Calculated properties

## La2Pt3ZnSn4 in P-4m2, -1.5% biaxial strain in the (001) plane
r²SCAN results
cell volume per atom: 22.6 Å^3/atom

## In3GaAs2Sb2 in Pmm2
r²SCAN results
cell volume per atom: 30.2 Å^3/atom

## SnTi2SSe5 in P3m1
r2SCAN+rVV10 results
cell volume per atom: 23.2 Å^3/atom

## MgCdSi2As4 in Aem2
GGA-PBEsol results
cell volume per atom: 23.8 Å^3/atom

## V6CoPd in Pm-3
GGA-PBEsol results
cell volume per atom: 12.8 Å^3/atom

## Cu2In3Au2 in C2/m
PET-MAD-S 1.6 (machine-learned potential) results
cell volume per atom: 18.4 Å^3/atom

## KLiZn3O4 in Cm
r²SCAN results
cell volume per atom: 12.3 Å^3/atom

## C2H6Cd in P21/c, at 1 GPa
PET-OMat-S+D3(BJ) (machine-learned potential) results
cell volume per atom: 9.3 Å^3/atom
measured: C2H6Cd (P21/c) at ambient pressure: volume 11.16 Å³/atom (150 K, diffraction)

## Mn3Pt4Ni in Cmmm, +3.6% uniaxial strain along [100]
GGA-PBEsol results
cell volume per atom: 13.8 Å^3/atom

## GeBr2 (germanium(II) bromide) in P-3m1
rev-vdW-DF2 results
cell volume per atom: 29.4 Å^3/atom
measured: GeBr2 (P21/c): volume 30.49 Å³/atom (diffraction)

## SrCaAg2O4 in C2/c
HSE results
cell volume per atom: 14.5 Å^3/atom

## Ti3CoNi2Si3 in P3m1
r²SCAN results
cell volume per atom: 14.4 Å^3/atom

## Mg4GaSn5 in P4/mmm
r²SCAN results
cell volume per atom: 23.4 Å^3/atom

## U2RuGa8 in P4/mmm, +0.8% uniaxial strain along [001]
GGA-PBEsol results
remark: not the ground state
cell volume per atom: 17.9 Å^3/atom
measured: unstrained U2RuGa8 (P4/mmm): volume 18.53 Å³/atom (diffraction)

## TiWGe in P4/nmm
PET-OMat-S (machine-learned potential) results
cell volume per atom: 16.4 Å^3/atom

## Tl2ZnF4 in I4/mmm
GGA-PBEsol results
cell volume per atom: 16.5 Å^3/atom

## Y3ScS4 in Pm-3m
GGA-PBEsol results
cell volume per atom: 19.6 Å^3/atom

## BiSbSi2O7 in C2
vdW-DF-cx results
cell volume per atom: 13.6 Å^3/atom

## Y2ScInN4 in Fmmm
GGA-PBEsol results
cell volume per atom: 13.1 Å^3/atom

## rhombohedral silver antimony ditelluride
WC results
cell volume per atom: 27.1 Å^3/atom
measured: AgSbTe2 (P4/mmm): volume 27.91 Å³/atom (293 K, diffraction)

## CeCoNiAs2 in P4/nmm
SOGGA results
cell volume per atom: 15.4 Å^3/atom

## Co2CuAl4 in I4/mmm
HSE results
cell volume per atom: 13.5 Å^3/atom

## Sr2PdH4 in I4/mmm
rSCAN results
cell volume per atom: 14.9 Å^3/atom

## Al3In3N3P2As in P1
r²SCAN results
cell volume per atom: 17.5 Å^3/atom